Cs2AgScCl6 in Fm-3m / r²SCAN+rVV10 / bulk elastic modulus 34 GPa
Ge1 Re1 Ta2 (001) surface in No. 129 / DFT (r2SCAN) / surface energy γ 0.89 J/m²
O8 Sc2 V3 in No. 2 / r²SCAN+U / surface oxygen vacancy formation energy 4.78 eV
Cs2 Li2 O4 Si1 in No. 2 / DFT (r2SCAN) / depth of the in-gap state of the self-trapped hole 2.08 eV / self-trapped hole (STH) binding energy 0.80 eV
MgAl6O10 in Cm, interstitial Na / r²SCAN, against HSE06's band edges / donor ionisation energy (EC − ED) 1.66 eV / energy separation between the deepest defect level and the nearest band edge 1.66 eV
Mo1 Se1 Te1 in No. 160 / rev-vdW-DF2 / formation energy from the elements -0.44 eV/atom
As2 Sn1 Sr1 (10-11) surface in No. 166 / r²SCAN+rVV10 / surface energy γ 0.56 J/m²
Ge2 O10 Zr3 in No. 88 / hybrid DFT (HSE06) / calculated bandgap energy 5.91 eV
Sb4 Se3 in No. 166 / r²SCAN+rVV10 / magnetic moment per atom 0.00 μB/atom
Ca9 O9 Re1 in No. 129 / DFT (PBEsol) / volume 13.5 Å^3/atom
Ba7 Cu4 Hg1 Ir4 O24 in No. 3 / r²SCAN+U / calculated bandgap energy 0.42 eV
Hf2GaC in P63/mmc / DFT (r2SCAN) / ρ 11.24 g/cm^3 / formation energy with respect to competing phases 20 meV atom⁻¹ / cohesive energy per atom 6.64 eV/atom / Fermi-level density of states 0.25 per eV per atom
Hf3 O8 Pb1 in No. 3 / DFT (r2SCAN) / formation energy from the elements -3.06 eV/atom
Be17 Cs2 Fe1 Hf18 Te18 in No. 5 / r²SCAN+rVV10 (remark: the magnetic order is undecided) / site magnetic moment (max.) 1.24 Bohr magnetons / spontaneous magnetization 0.00 T / Fermi-level spin polarization magnitude 0.00 %
Pd5 Ti2 in No. 15, neutral vacant Ti site (Vac(Ti)) / DFT (r2SCAN) / change in net magnetic moment per vacancy 0.00 Bohr magnetons
Ba1 Sc2 Te4 in No. 62 / DFT (r2SCAN) / formation energy from the elements -1.66 eV/atom
N16 Sc7 Ta8 in No. 164 / DFT (r2SCAN) / shear modulus 193 GPa / E 469 GPa
24R-SiC in R3m / DFT (r2SCAN) / formation energy from the elements -0.20 eV/atom; vs experiment: SiC (F-43m): formation enthalpy = -73.1 kJ/mol (give or take 0.033, at 298 K)
Ag11 Al1 O16 P3 Tc1 in No. 1 / DFT (r2SCAN) / magnetic moment per atom 0.00 μB/atom
F3 Mg1 Tl1 (100) surface in No. 227 / band alignment in G0W0 (on r²SCAN's bands) (remark: a learned potential puts a cut that couldn't be used 0.14 J/m² lower; the crystal distorts in a learned potential) / IP (G0W0, most stable surface) 8.91 eV / one-shot GW electron affinity at the most stable facet 5.93 eV
Ga3 N4 Tc1 in No. 31 / DFT (r2SCAN) / formation energy from the elements -0.14 eV/atom
K1 O3 W1 in No. 194 / DFT (r2SCAN) / volume 13.0 Å^3/atom
Ag16 Cu8 O32 P7 Sb1 in No. 1 / DFT (r2SCAN) / shear modulus 20 GPa / E 54 GPa
As2 Be1 Si1 in No. 115 / r²SCAN+rVV10 / magnetic moment per atom 0.00 μB/atom